Calculated properties

Within PBE+D3(BJ), SbAs7 [Pm] (+1.5% biaxial strain in the (100) plane) is found to have a V/N of 22 Å3/atom. BrPPbSr [Pmm2, #25] (on the lattice of BaPbPBr) was studied in r2SCAN, where its mean NN distance equals 2.839 angstrom and its Sr-site bond length averaged over the 4 nearest neighbours equals 2.994 angstrom. Within r2SCAN, Ge6Mn3V3Y [P6mm, #183] (on the lattice of YMn3Nb3Ge6) is found to have a DOS near EF (about ±0.4 eV) of 0.595 states/eV per atom, a degree of spin polarisation around EF of -30.25 % and a maximum local spin moment of 3.753 Bohr magnetons. AlGaNSb [Pmm2, #25] was studied in PBE, where its DOS near EF (about ±0.2 eV) equals 0.319 states/eV per atom and its Fermi velocity averaged over the Fermi surface equals 7.601 10⁵ m/s. platinum (Pt) was studied in PBE, where its incompressibility equals 249 GPa. As measured, Pt (Fm-3m) has a bulk modulus of 276 GPa (fcc, 298 K, annealed). Within PBEsol, Nb2P3Ta [Imm2, #44] (+1.5% shear strain between [010] and [100]) is found to have a mean NN distance of 2.506 angstrom, a shortest P–neighbor distance in the first coordination shell of 2.504 angstrom and a longest P–neighbour distance in the first coordination sphere of 2.542 angstrom. Within PBE, Mn2HfSnO6 [R3] is found to have a net magnetization of 0.0 Bohr magnetons per atom. Within r²SCAN+D3(BJ), O8SiZr3 [Pmm2, #25] is found to have a calculated direct gap Eg,dir of 3.400 eV. Within HSE06, cubic lanthanum aluminum oxide [Pm-3m, #221] (+1.5% biaxial strain in the (001) plane) is found to have a calculated band-gap energy of 4.6 eV. Measurements on unstrained LaAlO3 (R-3c) find a band gap of 5.6 eV (single crystal, optical measurement). SrCaNiF6 [Aea2] was studied in PBE+U, where its unit cell dimension a equals 5.577 angstrom, its b-axis length equals 5.583 angstrom and its unit-cell edge length c equals 16.52 angstrom. Within PBE, Ni7Pd [Pmmm, #47] is found to have a net magnetization of 0.6 Bohr magnetons per atom. Within PBE, NdS [Fm-3m] is found to have a V/N of 24 Å3/atom. In experiments on it, the volume is 23.03 Å³/atom (diffraction). KS2Y [R-3m, #166] was studied in PBE, where its static dielectric constant equals 12. rock salt scandium(III) nitride [Fm-3m, #225] (+3.6% biaxial strain in the (001) plane, other dimensions held) was studied in LAK, where its calculated band-gap energy equals 0.6 eV. As measured, unstrained ScN (Fm-3m) has a band gap of 0.9 eV. Within CHGNet 0.3.0 (machine-learned potential), L12 TaIr3 [Pm-3m] (+2.25% biaxial strain in the (001) plane) (remark: without LO-TO splitting) is found to have a highest phonon wavenumber at q = 0 (without LO–TO splitting) of 108 1/cm. AgAu3Be3Mn [R3, #146] was studied in PBE, where its net magnetization equals 0.0 Bohr magnetons per atom.